Simulation summary

Q: What does optB88-vdW give for C3H6N10O3 (space group P1) (at 2 GPa) (remark: doubtful)?
A: The electron effective mass is 5.09 m_e.

Task: estimate the DFT (PBEsol) result for Na2NiO2 (space group Immm) (-1% biaxial strain in the (100) plane).
Answer: electron effective mass 1.17 m_e

Task: estimate the DFT (r2SCAN) result for Cs2NiCl5 (space group P4/mmm) (remark: doubtful).
Answer: electron effective mass 3.38 m_e

Task: estimate the DFT (PBEsol) result for MnRaTeO6 (space group P312) (at 4 GPa).
Answer: electron effective mass 0.87 m_e

Q: What does DFT (r2SCAN) give for Ca4SeTe3 (space group Cmmm) (remark: doubtful)?
A: The electron effective mass is 0.37 m_e.

Task: estimate the r2SCAN-L result for SrSnSb2O8 (space group C2/m).
Answer: electron effective mass 0.40 m_e

As measured, CdSe (F-43m) has an electron mass of 0.119 m_e (film, doped, 10.5 nm, 4.2 K, cyclotron resonance).
Task: estimate the OFR2 result for zinc-blende cadmium selenide (+2.25% uniaxial strain along [111], other dimensions held).
Answer: electron effective mass 0.07 m_e

Q: What does WC give for calcium magnesium selenide (CaMg5Se6) (space group C2/m) (+1.6% biaxial strain in the (100) plane, other dimensions held)?
A: The electron effective mass is 0.34 m_e.

Task: estimate the DFT (PBEsol) result for Al4CdSbAs3Se (space group Pm).
Answer: electron effective mass 0.10 m_e

Task: estimate the BEEF-vdW result for ruthenium(VIII) oxide (RuO4) (space group C2/c) (+2% biaxial strain in the (001) plane, other dimensions held).
Answer: electron effective mass 3.03 m_e

Task: estimate the DFT (PBEsol) result for Li2NaKRb4Te4 (space group I-42m).
Answer: electron effective mass 0.23 m_e

Q: What does hybrid DFT (HSE06) give for Al3GaP2Sb2 (space group Amm2) (-1% uniaxial strain along [001])?
A: The electron effective mass is 0.20 m_e.

Task: estimate the DFT (PBEsol) result for Pb2Mg2S2TeSe (space group Pm).
Answer: electron effective mass 0.53 m_e

Task: estimate the HISS result for AuRb2K3O2Te (space group P-4m2).
Answer: electron effective mass 0.89 m_e

Task: estimate the BLYP+D3 result for strontium bismuth oxide (SrBi2O4) (space group C2/m) (-1% biaxial strain in the (100) plane).
Answer: electron effective mass 1.44 m_e

Q: What does HISS give for indium gallium antimonide (In6GaSb7) (space group R3)?
A: The electron effective mass is 0.04 m_e.

Task: estimate the DFT (PBEsol) result for Cs2HfF4Br2 (space group C2/m) (remark: doubtful).
Answer: electron effective mass 0.83 m_e

Q: What does vdW-DF2 give for silver indium diselenide (AgInSe2) (space group P4_2/m) (+1% uniaxial strain along [100])?
A: The electron effective mass is 0.40 m_e.

Task: estimate the DFT-LDA result for ordered Ga0.5Al0.5N (space group Cm).
Answer: electron effective mass 0.26 m_e

Task: estimate the SG4 result for α-tin monoselenide (space group Pnma).
Answer: electron effective mass 0.19 m_e

Task: estimate the DFT-LDA result for gold aluminum selenide (AuAlSe2) (space group R-3m) (remark: doubtful).
Answer: electron effective mass 0.29 m_e

Q: What does r2SCAN+D3(BJ) give for nitrogen (N) (space group P4_2/mnm)?
A: The electron effective mass is 1.35 m_e.

Q: What does GLLB-SC give for Mg2SnTe4 (space group I-42m)?
A: The electron effective mass is 0.55 m_e.

Task: estimate the DFT (r2SCAN) result for sodium copper vanadium selenide (NaCu2VSe4) (space group P-42m) (remark: doubtful).
Answer: electron effective mass 2.69 m_e

Q: What does N12 give for C4H6N4O3S2 (space group P-1) (at 3 GPa)?
A: The electron effective mass is 2.62 m_e.

Task: estimate the AK13 result for Cd5OTe4 (space group I-4m2) (at 0.5 GPa).
Answer: electron effective mass 0.15 m_e

Q: What does DFT (PBEsol) give for barium chromate (BaCrO4) (space group I4_1/a) (-1.5% uniaxial strain along [100])?
A: The electron effective mass is 2.94 m_e.

Q: What does r2SCAN+rVV10 give for C6H8N2O3 (space group C2/c) (at 3 GPa)?
A: The electron effective mass is 3.04 m_e.

Q: What does DFT (r2SCAN) give for cesium yttrium bromide (CsY2Br7) (space group Cmmm)?
A: The electron effective mass is 0.94 m_e.

Q: What does r2SCAN+D3(BJ) give for H3CdSBr3 (space group P1) (on the lattice of H3CdSI3)?
A: The electron effective mass is 0.40 m_e.

Task: estimate the DFT (PBEsol) result for SnGe3Si6 (space group I-4m2) (remark: doubtful: the gap is so narrow that the bands may be inverted).
Answer: electron effective mass 0.27 m_e

Task: estimate the PBEsol+D3(BJ) result for barium copper cadmium telluride (Ba2Cu2Cd2Te5) (space group C2/m) (remark: doubtful: it relaxed to a cell whose proportions differ from the given one's by over 8%).
Answer: electron effective mass 0.36 m_e